- Na2SrP4O12 in P4/nbm: r2SCAN density ρ 3.08 g/cc, energy relative to competing phases -4 meV atom⁻¹, crystal binding energy relative to isolated atoms 5.29 eV per atom
- scheelite-type thorium germanate: an independent-particle absorption spectrum (r²SCAN, shifted to HSE06's gap) photon energy at α = 1 × 10⁴ cm⁻¹ 6.14 eV, high-frequency dielectric constant ε∞ in the independent-particle approximation 3.78, zero-frequency birefringence at the independent-particle level 0.000, static refractive index in the independent-particle approximation 1.94, optical birefringence at λ = 589 nm (provided ħω is below the direct bandgap) 0.000, n at 589 nm (for ħω < direct Eg) 1.97 [experiment: ThGeO4 (I41/amd): refractive index 1.954 (at 589 nm, along c, polarizing microscope)]
- TlAgI2 in No. 140: r²SCAN+rVV10 maximum eigenvalue of the hole effective-mass tensor 1.03 m0, energy separation to the next band at the valence band maximum 0.44 eV, closest approach in energy of the next band to the lowest conduction band in the vicinity of the CBM 1.21 eV, smallest energy separation to the next band among states near the valence band maximum 0.31 eV, max(me*, mh*) over all directions 1.03 m0, heavier of the conduction- and valence-band DOS masses 0.74 m0
- Cs3Ag2Ge2Cl9 in No. 8: r2SCAN density ρ 3.68 g/cc, crystal binding energy relative to isolated atoms 3.09 eV per atom